Task: estimate the GFN1-xTB (tight binding) result for Cu (Fm-3m).
Answer: volume per atom 14.0 A^3/atom
In experiments on it, the volume is 11.79 Å³/atom (293 K, diffraction).

Q: What does DFT-r2SCAN give for rock-salt TaC (Fm-3m)?
A: The volume per atom is 11.1 A^3/atom.
When it is measured, the volume is 11.04 Å³/atom (diffraction).

Task: estimate the PET-OMAD-S (machine-learned potential) result for Al3BN4 (Cm).
Answer: volume per atom 9.3 A^3/atom

Task: estimate the DFT-PBEsol result for the yttrium gallium nitride YGaN2 (P-4m2).
Answer: volume per atom 14.5 A^3/atom

Task: estimate the DFT-PBEsol result for bcc Sn (Im-3m).
Answer: volume per atom 26.0 A^3/atom
Experimentally, Sn (I41/amd) has a volume of 27.06 Å³/atom (298 K, diffraction).

Task: estimate the DFT-r2SCAN result for Y2C (R-3m).
Answer: volume per atom 23.2 A^3/atom
In experiments on Y2C (R-3m), the volume is 22.71 Å³/atom (diffraction).

Q: What does DFT-PBEsol give for α-GeTe (R3m) (+0.8% biaxial strain in the (0001) plane)?
A: The volume per atom is 26.4 A^3/atom.
As measured, unstrained GeTe (Fm-3m) has a volume of 27.27 Å³/atom (diffraction).

Task: estimate the BLYP result for rock-salt NaF (Fm-3m).
Answer: volume per atom 13.3 A^3/atom
As measured, NaF (Fm-3m) has a volume of 12.44 Å³/atom (303 K, diffraction).

Q: What does PET-OMAD-S+D3(BJ) (machine-learned potential) give for fluorite CdF2 (at a pressure of 9 GPa)?
A: The volume per atom is 12.0 A^3/atom.
Experiment gives CdF2 (Fm-3m) at ambient pressure a volume of 13.03 Å³/atom (diffraction).

Q: What does DFT (LDA) give for CsCl-type MgRh (Pm-3m)?
A: The volume per atom is 14.2 A^3/atom.
Measurements on MgRh (Pm-3m) find a volume of 14.88 Å³/atom (diffraction).

Q: What does DFT-PBEsol give for Na (P6_3/mmc)?
A: The volume per atom is 36.4 A^3/atom.
As measured, Na (P63/mmc) has a volume of 37.81 Å³/atom (5 K, diffraction).

Q: What does DFT-PBEsol give for the zirconium tungsten aluminum carbide ZrWAlC (P6_3mc)?
A: The volume per atom is 14.7 A^3/atom.